Calculated properties

- calcium fluoride (CaF$_{2}$) (Pnma): mTASK calculated largest energy gap near the Fermi level 10.75 eV, calculated HOMO-LUMO gap 10.75 eV; vs expt.: CaF2 (Fm-3m): band gap 12.0 eV (approximate value)
- AuAsS$_{4}$ (P-1), substitutional P impurity at the S site ($\mathrm{P_{S}}$) (site 1 of 4), 1 in every 24 substituted: r2SCAN+D3(BJ) calculated largest energy gap near the Fermi level 0.486 eV, calculated HOMO-LUMO gap 0.000 eV
- benitoite-type BaSi$_{4}$O$_{9}$, substitutional Pb impurity at the Si site ($\mathrm{Pb_{Si}}$) (4-fold site), 1 in every 8 substituted: HSE06 calculated largest energy gap near the Fermi level 4.068 eV, calculated HOMO-LUMO gap 4.068 eV
- Pb2AlTaO6 (R-3), Ge substituting for Al, 1 in 4: HSE06 calculated largest energy gap near the Fermi level 3.705 eV, calculated HOMO-LUMO gap 0.000 eV
- Mg$_{2}$PN$_{3}$ (Cmc2$_{1}$), substitutional Cd impurity at the P site ($\mathrm{Cd_{P}}$), dopant: Cd, 12.5%: HSE06 calculated largest energy gap near the Fermi level 3.007 eV, net spin magnetisation per cell 3 Bohr magnetons, maximum local spin moment 0.663 Bohr magnetons; vs expt.: undoped Mg2PN3 (Cmc21): band gap 5.0 eV (powder, diffuse reflectance)
- CsSrBiBr6 (P312), neutral Br vacancy, 27-atom cell: HSE06 calculated largest energy gap near the Fermi level 1.910 eV, calculated HOMO-LUMO gap 1.802 eV, net spin magnetisation per cell 1 Bohr magnetons, maximum local spin moment 0.439 Bohr magnetons
- Mg$_{2}$TiSiN$_{4}$ (Pmn2$_{1}$), substitutional As impurity at the N site ($\mathrm{As_{N}}$) (site 1 of 3), 1 in every 16 substituted: SCAN calculated largest energy gap near the Fermi level 1.649 eV, calculated HOMO-LUMO gap 1.649 eV
- MgAl2O4 (Cmcm), Nb substituting for Mg, 1 in 10: GW (G0W0@r2SCAN) calculated largest energy gap near the Fermi level 4.799 eV, calculated HOMO-LUMO gap 2.480 eV
- Ag$_{2}$In$_{2}$S$_{3}$Te (C2), substitutional As impurity at the S site ($\mathrm{As_{S}}$) (site 2 of 2), 1 in every 12 substituted: HSE06 calculated largest energy gap near the Fermi level 0.830 eV, calculated HOMO-LUMO gap 0.830 eV, net spin magnetisation per cell 1 Bohr magnetons, maximum local spin moment 0.362 Bohr magnetons
- YTiNO$_{2}$ (I2$_{1}$2$_{1}$2$_{1}$): evGW@r2SCAN calculated largest energy gap near the Fermi level 2.548 eV, calculated HOMO-LUMO gap 2.548 eV
- ordered GaAs$_{0.625}$Sb$_{0.375}$ (Pmm2), substitutional Ge impurity at the As site ($\mathrm{Ge_{As}}$) (site 1 of 4), 1 in every 10 substituted: HSE06 calculated largest energy gap near the Fermi level 0.494 eV, calculated HOMO-LUMO gap 0.000 eV
- BaAl$_{2}$Se$_{2}$Te$_{2}$ (Cccm), substitutional Br impurity at the Se site ($\mathrm{Br_{Se}}$), 1 in every 8 substituted: HSE06 calculated largest energy gap near the Fermi level 2.443 eV, calculated HOMO-LUMO gap 0.000 eV
- CdBi$_{2}$PbO$_{6}$ (R3): PBEsol calculated largest energy gap near the Fermi level 1.739 eV, calculated HOMO-LUMO gap 1.739 eV
- RbNaZnS$_{2}$ (C2/c), substitutional Ag impurity at the Zn site ($\mathrm{Ag_{Zn}}$), 1 in every 6 substituted: TM calculated largest energy gap near the Fermi level 1.712 eV, calculated HOMO-LUMO gap 0.223 eV
- TiSiC$_{2}$ (P-4m2): AM05 calculated largest energy gap near the Fermi level 0.349 eV, calculated HOMO-LUMO gap 0.349 eV
- ordered Ge$_{1.5}$Si$_{1.5}$N$_{4}$ (P-6), neutral native Si interstitial ($\mathrm{Si_{i}}$), 28-atom supercell: HSE06 calculated largest energy gap near the Fermi level 3.283 eV, calculated HOMO-LUMO gap 1.039 eV
- stannite-type Cu$_{2}$HgSnSe$_{4}$, substitutional Nb impurity at the Sn site ($\mathrm{Nb_{Sn}}$), 1 in every 4 substituted: r2SCAN50 calculated largest energy gap near the Fermi level 2.839 eV, calculated HOMO-LUMO gap 2.839 eV, net spin magnetisation per cell 1 Bohr magnetons, maximum local spin moment 0.753 Bohr magnetons; vs expt.: undoped Cu2HgSnSe4 (tetragonal, I-42m): band gap 0.17 eV
- chalcopyrite magnesium germanium phosphide: MS1 calculated largest energy gap near the Fermi level 1.936 eV, calculated HOMO-LUMO gap 1.936 eV; vs expt.: MgGeP2 (sphalerite, F-43m): band gap 2.0 eV
- GaPSSe$_{3}$ (P1), neutral vacancy on the P sublattice ($\mathrm{V_{P}}$), 36-atom supercell: HSE06 calculated largest energy gap near the Fermi level 1.341 eV, calculated HOMO-LUMO gap 0.940 eV, net spin magnetisation per cell 1 Bohr magnetons, maximum local spin moment 0.255 Bohr magnetons
- durangite (NaAlAsO$_{4}$F), neutral vacancy on the F sublattice ($\mathrm{V_{F}}$), 32-atom supercell: HSE06 calculated largest energy gap near the Fermi level 3.524 eV, calculated HOMO-LUMO gap 0.884 eV, net spin magnetisation per cell 1 Bohr magnetons, maximum local spin moment 0.065 Bohr magnetons
- triclinic RuLaBa$_{2}$O$_{6}$ (P$\bar{1}$), point defect $\mathrm{Sc_{Ba}}$, substituted fraction x = 1/6: WC (remark: not the ground state) calculated largest energy gap near the Fermi level 0.889 eV, calculated HOMO-LUMO gap 0.000 eV
- MgZn$_{5}$O$_{6}$ (P2), neutral vacancy on the Zn sublattice ($\mathrm{V_{Zn}}$) (site 3 of 3), 24-atom supercell: HSE06 calculated largest energy gap near the Fermi level 1.515 eV, calculated HOMO-LUMO gap 0.767 eV, net spin magnetisation per cell 1.999 Bohr magnetons, maximum local spin moment 0.423 Bohr magnetons
- Cd$_{7}$Se$_{3}$Te$_{4}$ (R3m), substitutional Sb impurity at the Se site ($\mathrm{Sb_{Se}}$) (site 1 of 3), 1 in every 9 substituted: HSE06 (remark: doubtful: a missing or small moment may come from starting with too little spin, or none) calculated largest energy gap near the Fermi level 1.042 eV, calculated HOMO-LUMO gap 0.000 eV, net spin magnetisation per cell 0.000 Bohr magnetons, maximum local spin moment 0.000 Bohr magnetons
- sodium aurate (NaAuO$_{2}$) (Cmcm): EV93 calculated largest energy gap near the Fermi level 1.338 eV, calculated HOMO-LUMO gap 1.338 eV
- AgGa$_{3}$As$_{2}$Se$_{2}$ (P-4m2), substitutional In impurity at the Ga site ($\mathrm{In_{Ga}}$) (next to 2 As and 2 Se), 1 in every 12 substituted: HSE06 calculated largest energy gap near the Fermi level 0.927 eV, calculated HOMO-LUMO gap 0.927 eV
- CsNa$_{2}$CuO$_{2}$ (I4/mmm), neutral vacancy on the Cs sublattice ($\mathrm{V_{Cs}}$), 30-atom supercell: DD-RSH-CAM calculated largest energy gap near the Fermi level 3.504 eV, calculated HOMO-LUMO gap 0.000 eV, net spin magnetisation per cell 1 Bohr magnetons, maximum local spin moment 0.132 Bohr magnetons
- alpha-AgGaO2 (R-3m): vdW-DF2 calculated largest energy gap near the Fermi level 0.768 eV, calculated HOMO-LUMO gap 0.768 eV; vs expt.: optical gap 2.4 eV (powder, optical onset)
- TeO3 (R-3c), P substituting for Te, 1 in 8: HSE06 calculated largest energy gap near the Fermi level 1.489 eV, calculated HOMO-LUMO gap 0.846 eV, net spin magnetisation per cell 1 Bohr magnetons, maximum local spin moment 0.154 Bohr magnetons; vs expt.: undoped TeO3 (VF3-type rhombohedral (phase I, beta-TeO3), R-3c): band gap 3.25 eV (powder)
- LiNbO3-type LiUO$_{3}$: M05-2X (remark: doubtful) calculated largest energy gap near the Fermi level 7.909 eV
- Cs$_{3}$Ag$_{3}$P$_{2}$ (R-3m), neutral native Cs interstitial ($\mathrm{Cs_{i}}$), 32-atom supercell: HSE06 calculated largest energy gap near the Fermi level 1.946 eV, calculated HOMO-LUMO gap 0.000 eV
- strontium nitride hydride (Sr$_{2}$NH) (R-3m), neutral interstitial Cu ($\mathrm{Cu_{i}}$), 28-atom supercell: SOGGA11-X calculated largest energy gap near the Fermi level 2.441 eV, calculated HOMO-LUMO gap 2.441 eV, net spin magnetisation per cell 1 Bohr magnetons, maximum local spin moment 0.222 Bohr magnetons
- hexagonal gallium(III) sulfide (P6$_{1}$), substitutional Rh impurity at the Ga site ($\mathrm{Rh_{Ga}}$) (site 2 of 2), 1 in every 12 substituted: HSE06 calculated largest energy gap near the Fermi level 1.909 eV, calculated HOMO-LUMO gap 1.909 eV; vs expt.: undoped Ga2S3 (Cc): band gap 3.2 eV